beta-TaNO, uniaxial [100] strain of +0.75% by DFT-LDA -> computed minimum direct band gap 2.090 eV [measured: unstrained TaNO (P21/c): smallest direct gap = 2.67 eV (powder, optical)]
H2InTiO4 (Pm), on the lattice of H2InCrO4 by DFT (PBE) -> DOS near E_F (about ±0.2 eV) 0.370 states/eV per atom, spin polarization ratio near the Fermi energy 96.24 %, largest atomic spin magnetic moment 0.829 μ_B
monoclinic GaAlNP (Cm, #8), -2% (010) biaxial strain by DFT (PBEsol) -> harmonic mean of the directional hole effective masses 0.268 m0, E_strained − E_unstrained 8.414 meV atom⁻¹, direction-averaged in-plane stress σ_ip (positive for tension) -4.416 GPa
CaNiSi2O6 (C2/c), +2% uniaxial strain along [001] by MACE-MPA-0 (machine-learned potential) -> E_strained − E_unstrained 2.220 meV atom⁻¹, uniaxial stress (tension positive) 3.122 GPa
trigonal Si6Ge5Sn (P3m1, #156), uniaxial strain ∥ [0001]: +2%, transverse dimensions constant by PET-OMat-S (machine-learned potential) -> E_strained − E_unstrained 4.026 meV atom⁻¹, uniaxial stress (tension positive) 2.766 GPa
cubic HfFe2 (Fd-3m, #227) by DFT (PBEsol) -> DOS near E_F (about ±0.2 eV) 0.796 states/eV per atom, spin polarization ratio near the Fermi energy -2.51 %, largest atomic spin magnetic moment 1.750 μ_B
rhombohedral Cd6S4TeSe (R3, #146) by Stillinger-Weber (force field) -> second-order elastic constant C44 32.07 GPa
Fe2Co3Ni (Cm), +2.25% biaxial strain in the (100) plane, other dimensions held by DFT (PBE) -> total DOS at the Fermi energy 0.941 states/eV per atom, spin polarization ratio near the Fermi energy -66.85 %, largest atomic spin magnetic moment 2.695 μ_B, direction-averaged in-plane stress σ_ip (positive for tension) 9.016 GPa
monoclinic B2NP (Cm, #8) by PBE+D3(BJ) -> lowest ω_opt(Γ) (< 0 if imaginary) 279.5 cm⁻¹
rhombohedral Sc2InGaO6 (R3, #146) by HSE06 hybrid DFT -> computed minimum direct band gap 4.643 eV
tetragonal SrPbTi2O6 (P4/mmm, #123) by DFT (PBEsol) -> computed E_g 1.92 eV [measured: Pb0.5Sr0.5TiO3 (alloy): optical gap = 3.55 eV (film)]
tetragonal niobium dioxide (NbO2) (I41/a, #88), uniaxial [001] strain of -0.8% by r2SCAN meta-GGA -> a 9.712 Å, c 5.944 Å, crystallographic density D_x 5.919 g/cm³, mean nearest-neighbour distance 1.953 Å, d_min(O–first shell) 1.926 Å, longest O–neighbour distance in the first coordination sphere 2.172 Å [measured: unstrained NbO2 (tetragonal, I41/a): density = 5.9 g/cm³ (theoretical density)]
monoclinic SnZnO2 (Cm, #8), under 12 GPa by DFT (PBEsol) -> computed E_g 0.74 eV
wurtzite aluminum antimonide (P63mc, #186), +1% (11-20) biaxial strain by r2SCAN+D4 -> E_strained − E_unstrained 2.149 meV atom⁻¹, direction-averaged in-plane stress σ_ip (positive for tension) 1.175 GPa
rhombohedral dimolybdenum nitride (Mo2N) (R-3m, #166) by revPBE -> DOS near E_F (about ±0.2 eV) 0.581 states/eV per atom, mean carrier speed at the Fermi energy 3.950 10⁵ m/s
orthorhombic NbPF (Cmmm, #65), uniaxial [010] strain of -3.6% by PET-MAD-S 1.6 (machine-learned potential) -> E_strained − E_unstrained 19.88 meV atom⁻¹, uniaxial stress (tension positive) -10.62 GPa